Computed values

crystal; space group; functional; remark; theoretical band gap [eV]; experiment
Pr2MgO4; Pbam; HSE06; 4f levels left out; 3.69; -
HfZrCo6B4; P6/mmm; r2SCAN; -; 0.00; -
Li2BaS2; I4/mmm; r2SCANh; -; 2.98; -
BaSb2O6; P63/mcm; HSE06; -; 4.67; -
Tm5Al2Si; #69; r2SCAN; 4f levels left out; 0.00; -
Li2TiTeO6; R3; r2SCAN; -; 2.95; Li2TiTeO6 (Pnn2): band gap = 3.67 eV
Gd2FeSc2Cl4; Cc; r2SCAN; -; 0.11; -
RbLaTiO4; #129; HSE06; -; 4.06; -
CsGaSe3; #14; HSE06; -; 2.73; band gap = 2.17 eV (monoclinic, one-dimensional chains with diselenide units, powder, UV/vis diffuse reflectance)
half-Heusler lithium zinc antimonide; -; HSE06; -; 1.38; -
InAlN2; #26; HSE06; -; 2.54; Al0.5In0.5N (alloy, wurtzite, P63mc): optical gap = 2.56 eV (film, sputtered on sapphire, degenerate n-type 10^20-10^21 cm-3, Burstein-Moss shifted)
NiCoMoO6; #149; r2SCAN+U; -; 1.05; -
Cs3TlF4; #139; HSE06; -; 5.38; -
LiScS2; #166; HSE06; -; 2.48; -
FeInO3; #160; r2SCAN+U; -; 1.97; -
Cs3Al2F9; #166; r2SCAN; -; 6.96; -
BaPbHgF6; Imm2; HSE06; -; 4.34; -
SrBiO2Cl; #63; HSE06; -; 4.51; band gap = 3.5 eV (powder)
RuSi2P4; #1; r2SCAN; -; 1.37; -
MoSI; #11; HSE06; -; 1.44; -
chlorogermane; #36; HSE06; -; 5.89; -
LuTeBr; #59; G0W0 with spin-orbit coupling; -; 2.42; -
BiSc(BO3)2; #155; HSE06; -; 5.06; -
V2OsBe; #40; r2SCAN; -; 0.00; -
Mo3P4; #187; r2SCAN; -; 0.00; -
NaDyS2; R-3m; HSE06; 4f levels left out; 3.12; -
BiCd2I7; C2; an optimally tuned hybrid with spin-orbit coupling; -; 3.27; -
LiErF4; I41/a; HSE06; 4f levels left out; 10.42; -
CoCr5S8; #119; r2SCAN; -; 0.24; -
lithium beryllium phosphate; #146; HSE06; -; 8.30; -
Ca2CrRuO6; #14; r2SCAN; -; 0.60; -
Ca2P2S6; #14; HSE06; -; 4.22; -